First-principles data

rhombohedral BiSb$_3$Te$_6$ [R3m] was studied in SevenNet-l3i5+D3(BJ) (machine-learned potential), where its heat of formation equals -0.2 eV/atom.

rhombohedral copper gallium oxide [R3m] was studied in PBE+D3(BJ) (remark: doubtful: it includes the strain energy of another functional's geometry), where its heat of formation equals -1.0 eV/atom.

LiVF5 [C2/c] was studied in PBE+U, where its heat of formation equals -3.1 eV/atom.

Within PBEsol, orthorhombic YSc$_2$N$_3$ [Cmcm] (remark: doubtful: it includes the strain energy of another functional's geometry) is found to have a heat of formation of -2.0 eV/atom.

LiPdAl2 [Fm-3m] was studied in rSCAN, where its heat of formation equals -0.7 eV/atom.

trigonal GeSi$_4$C [P3m1] was studied in LDA (remark: doubtful: it includes the strain energy of another functional's geometry), where its heat of formation equals 0.3 eV/atom.

Within PBE, cubic LaCoCu$_{12}$ [Fm$\bar{3}$c] is found to have a heat of formation of -0.1 eV/atom.

tetragonal YNi$_4$In$_8$ [I4/mmm] was studied in PBE, where its heat of formation equals -0.2 eV/atom.

Within LDA, tetragonal GeScSbS$_4$ [I$\bar{4}$m2] is found to have a heat of formation of -0.9 eV/atom.

Within r2SCAN, orthorhombic ordered Ge$_{0.5}$Si$_{0.5}$O$_2$ [Cmmm] (remark: doubtful: it includes the strain energy of another functional's geometry) is found to have a heat of formation of -2.4 eV/atom.

Experiment gives Si3N4 (P63) a formation enthalpy of -828 kJ/mol (powder, 298.15 K, fluorine combustion calorimetry). willemite-II silicon nitride was studied in PET-OMAD-S (machine-learned potential), where its heat of formation equals -1.2 eV/atom.

Within PBEsol, tetragonal La$_2$CoZrO$_6$ [P4/mmm] is found to have a heat of formation of -2.9 eV/atom.

When W2C (phase not stated) is measured, the formation enthalpy is -26.359 kJ/mol (298 K). Within PW91, trigonal ditungsten carbide [P$\bar{3}$1m] (remark: doubtful: it includes the strain energy of another functional's geometry) is found to have a heat of formation of -0.1 eV/atom.

tetragonal ordered Sn$_{0.5}$Ge$_{0.5}$C$_3$ [P$\bar{4}$2m] was studied in PBE, where its heat of formation equals 1.2 eV/atom.

Within PW91, tetragonal HfZrTi$_2$O$_8$ [I$\bar{4}$m2] (remark: doubtful: it includes the strain energy of another functional's geometry) is found to have a heat of formation of -3.2 eV/atom.

monoclinic SrC$_2$N$_2$Se$_2$ [C2/c] was studied in PBE (remark: doubtful: it includes the strain energy of another functional's geometry), where its heat of formation equals -0.3 eV/atom.

monoclinic HfVO$_4$ [P2$_1$/c] was studied in PBE, where its heat of formation equals -2.9 eV/atom.

triclinic iron pyroborate [P$\bar{1}$] was studied in PBE+U, where its heat of formation equals -2.3 eV/atom.

Within PBEsol, cubic lead zirconate is found to have a heat of formation of -2.5 eV/atom.

As measured, Hf0.5Ti0.5O2 (orthorhombic alpha-PbO2 type, disordered, Pbcn) has a formation enthalpy of -3.513 eV/atom (powder, 298 K, oxide-melt solution calorimetry with tabulated oxide enthalpies). rhombohedral ordered Hf$_{0.5}$Ti$_{0.5}$O$_2$ [R$\bar{3}$m] was studied in SevenNet-0 (machine-learned potential), where its heat of formation equals -3.2 eV/atom.

rhombohedral GeVCSn [R3m] was studied in LDA, where its heat of formation equals 0.5 eV/atom.

Pb2SnSeTe2 [P-3m1] was studied in PET-OMat-S (machine-learned potential), where its heat of formation equals -0.4 eV/atom.

Within PBE, tetragonal BST50 [P4/mmm] (remark: doubtful) is found to have a heat of formation of -3.1 eV/atom.

tetragonal Mn$_3$Fe$_3$Sn$_2$ [P4mm] was studied in RPBE (remark: doubtful: it includes the strain energy of another functional's geometry), where its heat of formation equals 0.1 eV/atom.